Computed values

Formula, Space group, Case, Method, Remark, Result, expt.
TiS2, P63/mmc, at 4 GPa, MACE-MPA-0 (machine-learned potential), doubtful, enthalpy relative to the P42/nmc structure -109.8 meV/atom, -
GeSi4, R-3m, +1.5% uniaxial strain parallel to [1-100], PBE, -, "energy relative to the unstrained cell 2.223 meV/atom; uniaxial stress, positive in tension 2.249 GPa", -
InGa2P2As, P3m1, 6 GPa, r²SCAN, -, lowest optical phonon at the zone centre (negative if imaginary) 44.00 cm⁻¹, -
CsVBr3, P63/mmc, (10-10)-plane biaxial strain: +1.5%, SevenNet-l3i5 (machine-learned potential), not the ground state; without LO-TO splitting, top optical phonon 211 cm⁻¹, -
RbKCu2O4, Amm2, (001)-plane biaxial strain: +1.6%, PBEsol, -, lattice constant a 5.514 Å; lattice constant b 4.751 Å; lattice constant c 11.46 Å; density 3.490 g/cm³; mean distance to the nearest neighbour 2.049 Å; shortest distance from Rb to its first shell of neighbours 2.728 Å, -
Fe2SeTe, P-6m2, -, r²SCAN, -, density of states within about 0.2 eV of the Fermi level 0.872 states/eV per atom; mean Fermi velocity 3.157 10⁵ m/s; spin polarisation near the Fermi level -40.37 %; largest spin moment on one atom 2.797 μB, -
CoCuSn2, P-6m2, -3% uniaxial strain parallel to [11-20], LDA, -, volume 16.8 Å³ per atom, -
LiH, Fm-3m, -1% biaxial strain in the (001) plane, PET-OMAD-S (machine-learned potential), -, volume 7.7 Å³ per atom, unstrained LiH (Fm-3m): volume 8.16 Å³/atom (diffraction)
graphite (C), P63/mmc, "-2.4% biaxial strain in the (0001) plane, other dimensions held", LDA, without LO-TO splitting, top optical phonon 1759 cm⁻¹, "unstrained C (hexagonal graphite, P63/mmc): highest zone-centre phonon 1588 cm⁻¹ (298 K, E1u mode, infrared-active, infrared reflectance)"
copper, -, -, LDA, -, volume 10.9 Å³ per atom, "volume 11.79 Å³/atom (293 K, diffraction)"
BaNi2GeSn, I4mm, -, AM05, -, density of states within about 0.2 eV of the Fermi level 0.677 states/eV per atom, -
ScTaGa2As2, F222, -, PBEsol, -, lattice constant a 5.087 Å; lattice constant b 8.762 Å; lattice constant c 8.960 Å; density 8.568 g/cm³; mean distance to the nearest neighbour 2.670 Å, -
rutile magnesium difluoride, -, -0.8% uniaxial strain parallel to [110], GW (G₀W₀@PBE), -, theoretical smallest direct gap 11.15 eV, "unstrained MgF2 (P42/mnm): optical gap 11.8 eV (single crystal, approximate one-photon absorption edge)"
W2Mo, Fmmm, +1.5% uniaxial strain parallel to [010], r²SCAN, doubtful, energy relative to the unstrained cell 4.567 meV/atom, -
TaTi2IrO8, Pmmm, -, LDA, -, density of states within about 0.4 eV of the Fermi level 0.326 states/eV per atom, -
aluminium nitride, -, "biaxially strained by +3% in the (0001) plane, cell otherwise fixed", SevenNet-0 (machine-learned potential), -, "energy relative to the unstrained cell 27.63 meV/atom; mean in-plane stress, positive in tension 13.12 GPa", -
CdZnSe2, P3m1, (0001)-plane biaxial strain: +1%, PBEsol, -, lattice constant a 4.170 Å; lattice constant c 6.789 Å; density 5.454 g/cm³; mean distance to the nearest neighbour 2.501 Å; shortest distance from Se to its first shell of neighbours 2.443 Å; longest distance from Se to its first shell of neighbours 2.632 Å, -
MoReS4, -, "two-dimensional structure, both in-plane lattice constants changed by +1%", r2SCAN+SOC, -, density of states within about 0.2 eV of the Fermi level 0.517 states/eV per atom, -
Nb4VSe8, P63/mmc, 4 GPa, r²SCAN, -, volume 19.8 Å³ per atom, -
B3N2P, P63/mmc, -, r²SCAN, doubtful: it includes the strain energy of another functional's geometry, energy of formation -0.10 eV per atom, -
Mn3NiCu2Al6, P2/m, at 6 GPa, PBEsol, -, net moment 0.50 μB per atom, -
Li4PCl, R-3m, -, PBEsol, -, lattice constant a 4.183 Å; lattice constant c 21.07 Å; density 1.469 g/cm³; mean distance to the nearest neighbour 2.434 Å; shortest distance from Cl to its first shell of neighbours 2.685 Å; longest distance from Cl to its first shell of neighbours 2.685 Å, -
BaWGe, P4/nmm, -, PBE, -, volume 29.5 Å³ per atom, -
HfSnTe4, -, sheet, PET-OMAD-S (machine-learned potential), -, energy of formation -0.41 eV per atom, -
MgTi2O4 spinel, Fd-3m, 5 GPa, revPBE, -, theoretical band gap 0.00 eV, -
cinnabar-type mercury(II) selenide, P3221, -, LDA, -, elastic constant C13 36.99 GPa; elastic constant C33 77.62 GPa; elastic constant C44 23.76 GPa; Poisson's ratio (Hill average) 0.310; longitudinal speed of sound in a polycrystal 2.692 km/s; transverse speed of sound in a polycrystal 1.413 km/s, HgSe (F-43m): Poisson's ratio 0.361 (isotropic average of measured elastic constants)
Cr2MoO9, P4/mmm, -, LDA, doubtful, density of states within about 0.4 eV of the Fermi level 0.468 states/eV per atom; spin polarisation near the Fermi level -9.46 %, -
yttrium sesquioxide, P-421c, -, PBEsol, -, volume 17.5 Å³ per atom, Y2O3 (Ia-3): volume 14.87 Å³/atom (diffraction)
1T-TiSe2, P-3m1, +2% biaxial strain in the (0001) plane, LDA, -, lowest optical phonon at the zone centre (negative if imaginary) 142.8 cm⁻¹, -
HfWN, P31m, -, SevenNet-0 (machine-learned potential), -, energy of formation -0.77 eV per atom, -
SnSiC2, R3m, (0001)-plane biaxial strain: +2.4%, RPBE+D3, -, theoretical band gap 1.15 eV, -
B3 zirconium(IV) carbide, -, -, r²SCAN, -, density 5.205 g/cm³; mean distance to the nearest neighbour 2.203 Å; lattice constant a 5.088 Å; shortest distance from Zr to another atom 2.203 Å, "ZrC (cubic, Fm-3m): density 6.56 g/cm³ (theoretical density)"